beta′-AgZn (space group Pm-3m), -0.75% biaxial strain in the (001) plane | DFT-PBE | DOS near E$_F$ (about ±0.2 eV) 0.246 states/eV per atom | mean Fermi velocity ⟨v$_F$⟩ 14.61 10⁵ m/s | elastic strain energy 0.318 meV atom⁻¹ | mean in-plane stress (negative in compression) -0.362 GPa
cubic Cl$_6$Cs$_2$GaTl (space group Fm$\bar{3}$m) | AM05 (remark: doubtful: it includes the strain energy of another functional's geometry) | E$_f$ -1.44 eV atom⁻¹
rhombohedral PbS$_2$Sn (space group R$\bar{3}$m) | PBE0 | calculated smallest direct gap 0.954 eV
monoclinic H$_2$O$_4$PRb (space group P2$_1$/c) | PBE+D3(BJ) (remark: doubtful: it includes the strain energy of another functional's geometry) | E$_f$ -1.90 eV atom⁻¹ [expt.: H2O4PRb (I-42d): formation enthalpy = -1569.7 kJ/mol (298 K)]
Ga2AsSb (space group Pmm2), -1% biaxial strain in the (001) plane | CHGNet 0.3.0 (machine-learned potential) | volume per atom 26.5 A^3/atom
orthorhombic FeMnNi$_9$Pt (space group Amm2) | DFT-PBEsol | volume per atom 11.1 A^3/atom
cubic Mg$_4$N$_4$V (space group P$\bar{4}$3m), (001) plane strained biaxially by -2.4% | MACE-MPA-0 (machine-learned potential) | elastic strain energy 12.87 meV atom⁻¹ | mean in-plane stress (negative in compression) -7.235 GPa
hexagonal Ge$_3$Pt$_4$Si$_3$ (space group P$\bar{6}$m2) | DFT-PBE | E$_f$ -0.42 eV atom⁻¹
cubic AlBa$_2$O$_6$Ta (space group Fm$\bar{3}$m) | HSEsol | calculated bandgap energy 5.04 eV
rhombohedral AsIn$_5$P$_4$ (space group R3m), +4.5% [0001]/[1$\bar{1}$00] shear strain | DFT-PBEsol | calculated smallest direct gap 0.202 eV
hexagonal MoS$_4$Ta (space group P$\bar{6}$m2) | LAK | DOS near E$_F$ (about ±0.2 eV) 0.366 states/eV per atom
FeZn2Al3 (space group R-3c) | DFT-PBE | E$_f$ -0.07 eV atom⁻¹
γ-GaSe (space group R3m), (0001) plane strained biaxially by +2% | PBE+D3(BJ) | elastic strain energy 6.035 meV atom⁻¹ | mean in-plane stress (negative in compression) 2.033 GPa
monoclinic O$_4$SnZr (space group C2), (001) plane strained biaxially by +0.5% | DFT (r2SCAN) | d$_{max}$ from Zr to its first coordination shell 1.960 Å | out-of-plane strain normal to (001) -0.255 %
orthorhombic HMnO$_2$ (space group Cmcm) | revTPSS | DOS near E$_F$ (about ±0.2 eV) 0.329 states/eV per atom | spin polarization P close to the Fermi level 100 % | largest on-site spin moment 3.789 μB
orthorhombic HfO$_6$Sr$_2$Ti (space group Pmm2) | DFT-PBE | E$_f$ -3.26 eV atom⁻¹
HfZrO4 (space group Pc), +1% biaxial strain in the (010) plane | DFT-PBEsol | total (electronic + ionic) dielectric constant 19.7 [expt.: Hf0.5Zr0.5O2 (orthorhombic Pca2_1 (ferroelectric), Pca21): static permittivity = 32 (film, 10 nm, 300 K, capacitance-electric field measurement)]
monoclinic BaBiO$_3$ (space group C2/m) | DFT-PBEsol (remark: doubtful) | DOS near E$_F$ (about ±0.2 eV) 0.045 states/eV per atom
orthorhombic AgAu$_2$Sn (space group Amm2), +4.5% strain applied along the [001] axis | r2SCAN+D3(BJ) | volume per atom 18.7 A^3/atom
cubic La$_3$Sn (space group Pm$\bar{3}$m) | DFT (r2SCAN) | E$_f$ -0.56 eV atom⁻¹
hexagonal BN (space group P$\bar{6}$m2), (0001) plane strained biaxially by -1.6% | GW (G0W0@PBE) | calculated smallest direct gap 6.279 eV [expt.: BN (hexagonal (layered), P63/mmc): smallest direct gap = 6.42 eV (film, 300 K, photocurrent excitation spectroscopy)]
Ni8GeSi3 (space group Imm2), at 4 GPa | DFT-PBEsol | DOS near E$_F$ (about ±0.4 eV) 0.498 states/eV per atom
trigonal PtS$_4$Sn (space group P3m1), (0001) plane strained biaxially by -0.8% | DFT (LDA) (remark: doubtful) | directionally averaged hole effective mass (harmonic mean) 1.344 mₑ
monoclinic Mo$_2$NbV (space group P2/m) | DFT-PBEsol | volume per atom 15.2 A^3/atom